MgSO3 (Pnma); HSE; computed E_gap 6.3 eV
Pb5Zr3Ti2O15 (Cm); G0W0 with spin-orbit coupling; computed E_gap 4.0 eV
ScGaO3 (P63cm); HSE; computed E_gap 5.0 eV
holmium oxysulfide (Ho₂O₂S) (P3̄m1, no. 164); DD-r2SCANH (remark: 4f levels left out); computed E_gap 4.8 eV
wolframite-type scandium orthoniobate (P2/c, no. 13); evGW0; computed E_gap 5.9 eV; vs experiment: band gap = 4.8 eV (monoclinic wolframite-type, powder, UV-vis diffuse reflectance)
LaCuS₂ (lanthanum copper sulfide) (P2₁/c, no. 14); DD-r2SCANH with spin-orbit coupling; computed E_gap 2.3 eV
Bi2Fe4O9 (Pbam); r2SCAN+U; computed E_gap 2.6 eV; vs experiment: band gap = 2.1 eV (approximate value)
Li2 Si1 Te4 Zn1 (I4̄2m, no. 121); HSE; computed E_gap 1.8 eV
pyrite-type magnesium ditelluride; HSE; computed E_gap 1.8 eV
InGa3O6 (Cm); DD-RSH-CAM with spin-orbit coupling; computed E_gap 4.7 eV; vs experiment: (In0.25Ga0.75)2O3 (alloy): band gap = 4.55 eV (PLD film)
SrCa4O5 (C2/m); r2SCAN0; computed E_gap 6.3 eV
NaBaSbSe3 (P21/c); r2SCANh; computed E_gap 2.4 eV
trirutile ferrous tantalate; HSE; computed E_gap 2.5 eV
LaY₃S₆ (lanthanum yttrium sulfide) (P2₁/m, no. 11); HSE; computed E_gap 1.8 eV
Cs₃YF₆ (cesium yttrium fluoride) (I4/mmm, no. 139); r2SCAN0; computed E_gap 8.5 eV
Ca3MgSe4 (P4/mmm); HSEsol; computed E_gap 2.8 eV
Na3MoN3 (Cc); HSE; computed E_gap 2.5 eV
Ca₅V₃O₁₃ (calcium vanadium oxide) (P6₃/m, no. 176); r²SCAN; computed E_gap 1.9 eV
tricalcium borate (Ca₃(BO₃)₂) (Pnnm, no. 58); r²SCAN; computed E_gap 5.0 eV
Ag₂BeSnS₄ (silver beryllium tin sulfide) (I4̄2m, no. 121); r²SCAN; computed E_gap 0.8 eV
Be1 Cd1 Ge2 P4 (I4̄, no. 82); DD-r2SCANH with spin-orbit coupling; computed E_gap 1.7 eV
MgCd₄Te₅ (magnesium cadmium telluride) (I4̄m2, no. 119); HSE; computed E_gap 1.9 eV
diarsenic triselenide (As₂Se₃) (Pnma, no. 62); HSE06+D3; computed E_gap 1.2 eV; vs experiment: As2Se3 (amorphous): optical gap = 1.8 eV (bulk glass)
KSnSb (potassium tin antimonide) (P6₃mc, no. 186); HSE; computed E_gap 0.8 eV; vs experiment: band gap = 0.54 eV (powder, diffuse reflectance)